Simulation summary

| Formula | Symmetry | lab value | Method | Atomic volume [A^3/atom] |
|---|---|---|---|---|
| CaCrF5 | Immm | CaCrF5 (C2/c): volume 14.11 Å³/atom (diffraction) | DFT-r2SCAN | 15 |